Within PET-OMat-S (machine-learned potential), ZnCo (Pm-3m) is found to have a K0 of 152 GPa.
CSi3 (Cmcm, no. 63) was studied in DFT (PBEsol), where its K0 equals 121 GPa.
Within SevenNet-0+D3(BJ) (machine-learned potential), Ga2TeSe (P-6m2) is found to have a K0 of 27 GPa.
rock-salt InN (Fm-3m) was studied in revTPSS, where its K0 equals 178 GPa. Measurements on InN (Fm-3m) find a bulk modulus of 170 GPa (rocksalt).
Within SevenNet-l3i5+D3(BJ) (machine-learned potential), K4SbTaO6 (P3, no. 143) is found to have a K0 of 43 GPa.
SbTaO4 (Cmmm, no. 65) was studied in CHGNet 0.3.0 (machine-learned potential), where its K0 equals 160 GPa.
B2 FeCo (Pm-3m, no. 221) was studied in EAM (force field), where its K0 equals 188 GPa. In the lab, FeCo (Pm-3m) shows a bulk modulus of 188 GPa (300 K).
Within MACE-MPA-0 (machine-learned potential), Na2MnCoAs2 (P-4m2, no. 115) is found to have a K0 of 31 GPa.
MgCdO2 (P4/mmm, no. 123) was studied in DFT (PBEsol), where its K0 equals 151 GPa.
Within DFT (PBEsol), MnCdC2O6 (R-3) is found to have a K0 of 106 GPa.
ScAl2 (Fd-3m, no. 227) (using the DyAl2 cell parameters) was studied in DFT (PBEsol), where its K0 equals 59 GPa.
Hf2TiC3 (I4/mmm, no. 139) was studied in PET-OMat-S (machine-learned potential), where its K0 equals 232 GPa.